Calculated properties

With GGA-PBEsol, we obtain for potassium fluoride (KF) (Fm-3m) a bulk modulus of 34 GPa. In experiments on it, the bulk modulus is 31.6 GPa (rock salt, 295 K, adiabatic, from single-crystal constants, ultrasonic pulse).
With PET-OMAD-S (machine-learned potential), we obtain for fluorite-type strontium dichloride (at 1 GPa) a bulk modulus of 42 GPa. Measurements on SrCl2 (fluorite, Fm-3m) at ambient pressure find a bulk modulus of 36.81 GPa (298 K, adiabatic, from single-crystal constants, Brillouin scattering elastic constants).
Calculations on TaMoC2 (P-3m1) with GGA-PBEsol yield a bulk modulus of 335 GPa.
Calculations on rock-salt ScS (Fm-3m) with AM05 yield a bulk modulus of 109 GPa.
With PET-OMAD-S (machine-learned potential), we obtain for matlockite (PbFCl) (P4/nmm) a bulk modulus of 54 GPa.
With PET-OMAD-S (machine-learned potential), we obtain for Ga3N2As (I-4m2) a bulk modulus of 123 GPa.
With EAM (force field), we obtain for TiTaW2 (P4/mmm) a bulk modulus of 219 GPa.
Calculations on fcc lanthanum metal (Fm-3m) with GGA-PBEsol yield a bulk modulus of 26 GPa. When it is measured, the bulk modulus is 24.8 GPa (fcc).
Calculations on TiNb2 (P-3m1) with MACE-MPA-0 (machine-learned potential) yield a bulk modulus of 140 GPa.
With GGA-PBE, we obtain for RhCuAl2 (P4/mmm) a bulk modulus of 153 GPa.
With LDA, we obtain for face-centered cubic gold a bulk modulus of 193 GPa. Experiment gives it a bulk modulus of 173.2 GPa (fcc, 293 K).
Calculations on MoTiGe2Si2 (F222) with PET-MAD-S 1.6 (machine-learned potential) yield a bulk modulus of 158 GPa.
Calculations on rock-salt zirconium(III) nitride (Fm-3m) with GGA-PBEsol yield a bulk modulus of 270 GPa. As measured, it has a bulk modulus of 248 GPa.
With GGA-PBEsol, we obtain for epsilon-hafnium(II) hydride (I4/mmm) a bulk modulus of 157 GPa.
With GGA-PBEsol, we obtain for tantalum monoarsenide (TaAs) (Fdd2) a bulk modulus of 192 GPa.
With GGA-PBEsol, we obtain for cubic aluminium antimonide (at 0.5 GPa) a bulk modulus of 56 GPa. As measured, AlSb (F-43m) at ambient pressure has a bulk modulus of 58.1 GPa.
Calculations on ordered Sc0.5Ga0.25Al0.25N (R3m) with GGA-PBEsol yield a bulk modulus of 225 GPa.
Calculations on α-wolfram with GGA-PBE yield a bulk modulus of 313 GPa. When W (Im-3m) is measured, the bulk modulus is 300 GPa (bcc, single crystal, 298 K, derived from measured single-crystal elastic constants).
With GGA-PBEsol, we obtain for Mo3Cu (Pm-3m) a bulk modulus of 251 GPa.
Calculations on diamond-cubic germanium with LDA yield a bulk modulus of 72 GPa. When it is measured, the bulk modulus is 75.8 GPa (diamond cubic).
Calculations on MgNi2Sn (Fm-3m) with GGA-PBEsol yield a bulk modulus of 130 GPa.
With PET-OMAD-S (machine-learned potential), we obtain for rorisite (CaFCl) a bulk modulus of 58 GPa.
Calculations on NiCu2Al (F-43m) with r²SCAN yield a bulk modulus of 168 GPa.
With PET-OMAD-S (machine-learned potential), we obtain for magnesium metasilicate ilmenite a bulk modulus of 197 GPa. When MgSiO3 (R-3) is measured, the bulk modulus is 212 GPa (ilmenite structure, 298 K, adiabatic).
With GGA-PBEsol, we obtain for Mg2AgAu (P4/mmm) a bulk modulus of 84 GPa.
Calculations on AlNbC2 (P-6m2) with GGA-PBEsol yield a bulk modulus of 230 GPa.
Calculations on LuTiH4 (P4/mmm) with PET-OMAD-S (machine-learned potential) yield a bulk modulus of 104 GPa.
With PET-OMAD-S (machine-learned potential), we obtain for rock-salt zirconium(IV) carbide (Fm-3m) (at 8 GPa) a bulk modulus of 237 GPa. As measured, ZrC (Fm-3m) has a bulk modulus of 226 GPa (initial value from lattice parameter compression, shock-based marker pressure scale, high-pressure X-ray diffraction).
With GGA-PBEsol, we obtain for caesium hexachlorogermanate (Cs2GeCl6) (Fm-3m) a bulk modulus of 12 GPa.
Calculations on Ga3P2As (I-4m2) with GGA-PBEsol yield a bulk modulus of 79 GPa.
With PET-OMAD-S (machine-learned potential), we obtain for PtCuAl2 (P-6m2) a bulk modulus of 125 GPa.
With PET-OMAD-S (machine-learned potential), we obtain for MgTi3B8 (P6/mmm) a bulk modulus of 204 GPa.